First-principles data

HSE03 gives Mg₄GeSiO₈ (No. 156) a theoretical widest gap near the Fermi level of 5.625 eV and a theoretical gap between filled and empty levels of 5.625 eV.
HSE06@PBE predicts that a neutral O vacancy in α-LiAlO2 (R-3m) (28-atom cell) has a theoretical widest gap near the Fermi level of 5.276 eV and a theoretical gap between filled and empty levels of 5.276 eV.
HSE06@PBE predicts that a neutral Zn-on-Mg antisite (ZnMg) (site 2 of 3) in Mg₃Zn₅O₈ (No. 156) (48 atoms per supercell) has a theoretical widest gap near the Fermi level of 3.088 eV and a theoretical gap between filled and empty levels of 3.088 eV.
Measurements on TiO2 (anatase, I41/amd) find a band gap of 3.2 eV. HSE06 predicts that TiO₂ (titanium dioxide) (No. 180) has a theoretical widest gap near the Fermi level of 5.076 eV and a theoretical gap between filled and empty levels of 5.076 eV.
HSE06@PBE gives a neutral Te vacancy in Zn4SSeTe2 (Amm2) (32-atom cell) a theoretical widest gap near the Fermi level of 1.834 eV and a theoretical gap between filled and empty levels of 1.834 eV.
HSE06@PBE predicts that CdAl₄O₇ (No. 15) has a theoretical widest gap near the Fermi level of 4.860 eV and a theoretical gap between filled and empty levels of 4.860 eV.
LDA gives Te substituting for I in CsBa2PI2 (P-6m2) (1 in 8) a theoretical widest gap near the Fermi level of 1.256 eV and a theoretical gap between filled and empty levels of 0.000 eV.
WC gives a nanosheet of Bi₂Sb₂SeS₃Te₂ a theoretical widest gap near the Fermi level of 0.945 eV and a theoretical gap between filled and empty levels of 0.945 eV.
When Ga0.75Al0.25As (alloy, F-43m) is measured, the band gap is 1.81 eV (film, 300 K, direct, reflectivity). PBE+D3(BJ) predicts that a neutral Ga-on-Al antisite in Ga3AlAs4 (Cm) (32-atom cell) has a theoretical widest gap near the Fermi level of 0.439 eV and a theoretical gap between filled and empty levels of 0.439 eV.
LDA (VWN) predicts that HfSnS₄ (No. 164) has a theoretical widest gap near the Fermi level of 0.867 eV and a theoretical gap between filled and empty levels of 0.867 eV.
When undoped SiO2 (P42/mnm) is measured, the optical gap is 8.75 eV (single crystal, 290 K, optical absorption threshold). r²SCAN0 gives a neutral vacancy on the O sublattice (VO) in stishovite (silica) (No. 136) (24-atom simulation cell, +1.5% equibiaxial strain parallel to (001)) a theoretical widest gap near the Fermi level of 5.938 eV and a theoretical gap between filled and empty levels of 5.938 eV.
revPBE+D3 gives F substituting for O in Zn4SO3 (P-43m) (1 in 12) a theoretical widest gap near the Fermi level of 0.681 eV and a theoretical gap between filled and empty levels of 0.000 eV.